- Nb<sub>4</sub>Rh<sub>4</sub>Ga<sub>2</sub>BiSb (I-4), cell parameters taken from Nb<sub>4</sub>Co<sub>4</sub>Ga<sub>2</sub>BiSb: hybrid DFT (HSE06) calculated direct band gap 0.946 eV
- KTlLi<sub>3</sub>I<sub>5</sub> (Cm): MACE-MPA-0 (machine-learned potential) Voigt–Reuss–Hill shear modulus 3.38 GPa, Young's modulus (Voigt–Reuss–Hill average) 9.23 GPa, highest Γ-point phonon frequency of the simulation cell 295.7 cm-1, mixing enthalpy with respect to C2/m K<sub>2</sub>Li<sub>3</sub>I<sub>5</sub> and C2/m Tl<sub>2</sub>Li<sub>3</sub>I<sub>5</sub> 0.773 meV per atom, Poisson's ratio from the Hill-averaged bulk and shear moduli 0.363, aggregate compressional wave velocity V<sub>P</sub> 1.951 km s⁻¹
- ScTi (P-3m1), (2,2) superlattice: SevenNet-l3i5 (machine-learned potential) cell volume per atom 20.2 Å³/atom
- TiRuAuPt (Pmmm), cell parameters taken from TiRuIrPt: DFT (r2SCAN) electron-phonon mass enhancement parameter λ 0.371, electron mean free path at 300 K 5.530 nm
- cubic CaF<sub>2</sub>, -2% uniaxial strain parallel to [110]: WC E<sub>strain</sub> 1.682 meV per atom, uniaxial stress σ (positive in tension) -2.010 GPa
- In7N3As3Sb (Imm2), -2.4% uniaxial strain along [001], other dimensions held: DFT (r2SCAN) (remark: without LO-TO splitting) highest optical phonon frequency at Γ 506 cm-1
- Ti<sub>3</sub>V<sub>3</sub>C<sub>2</sub>N<sub>4</sub> (P3m1): DFT-LDA density of states within about 0.4 eV of the Fermi energy 0.479 states/eV per atom
- PbS<sub>2</sub> (Fd-3m): DFT (r2SCAN) (remark: without LO-TO splitting) highest optical phonon frequency at Γ 279 cm-1
- rhombohedral silver fulminate (AgNCO): AM05 calculated band-gap energy 2.94 eV
- La2S3 (Fddd): DFT (r2SCAN) ε(0) 15.0 [experiment: La2S3 (γ, Th3P4-defect structure, I-43d): static permittivity 17.2]
- ZrGeO<sub>4</sub> (Cmmm), (001) biaxial strain, ε = +3%: DFT (PBEsol) cell volume per atom 11.6 Å³/atom [experiment: unstrained ZrGeO4 (I41/a): volume 10.41 Å³/atom (diffraction)]
- VMoGe<sub>4</sub> (C2/m): DFT (PBEsol) cell volume per atom 14.6 Å³/atom
- Ag2CdSiS4 (I-42m): PET-OMat-S (machine-learned potential) cell volume per atom 22.8 Å³/atom
- antiperovskite Sr<sub>3</sub>SnO, +0.8% uniaxial strain parallel to [001]: DFT (PBEsol) (remark: without LO-TO splitting) highest optical phonon frequency at Γ 250 cm-1
- Fe<sub>3</sub>SnAl<sub>2</sub> (P4/mmm): DFT (r2SCAN) (remark: doubtful: it relaxed to a cell whose proportions differ from the given one's by over 8%) C44 32.85 GPa, highest spin magnetic moment among all atomic sites 2.386 Bohr magnetons
- LaAu<sub>4</sub>Sb (F-43m): DFT (PBEsol) (remark: without LO-TO splitting) highest optical phonon frequency at Γ 188 cm-1